PBEsol gives CuIn2AsSe2 (space group I-4m2) (+1.5% isotropic strain within the (001) plane) an average volume per atom of 25.7 A^3/atom.
PET-MAD-S 1.6 (machine-learned potential) gives GeSi5C5Sn (space group P3m1) (+1.6% isotropic strain within the (0001) plane) a minimum optical phonon frequency ω_min at the Γ point (imaginary modes negative) of 81.65 cm-1.
LDA predicts that KGeP (space group P3m1) has an elastic stiffness c13 of 22.54 GPa, an elastic stiffness c33 of 64.18 GPa, an elastic stiffness c44 of 22.88 GPa, a Hill-averaged Poisson ratio of 0.247, a polycrystalline longitudinal sound velocity of 4.833 km s⁻¹ and a shear sound speed (polycrystalline) of 2.801 km s⁻¹.
WC gives Sc6AlSnC2 (space group Fm-3m) a theoretical E_gap of 0.00 eV.
LDA gives IrCd2 (space group Fm-3m) (lattice parameters set to IrIn2 values) (remark: without LO-TO splitting) a top zone-centre optical mode of 149 cm-1.
PET-OMat-S+D3(BJ) (machine-learned potential) predicts that CuTlI4 (space group I-4) has an average volume per atom of 36.8 A^3/atom.
PBEsol gives ordered In0.8Ga0.2P0.6As0.4 (space group Imm2) a shear sound speed (polycrystalline) of 2.526 km s⁻¹ and a θD^el of 285.4 K.
TM predicts that epsilon-Ag3Sn (space group Pmmn) (-0.75% uniaxial strain along [010]) has an average volume per atom of 18.1 A^3/atom. Experimentally, unstrained Ag3Sn (Pmmn) has a volume of 18.49 Å³/atom (diffraction).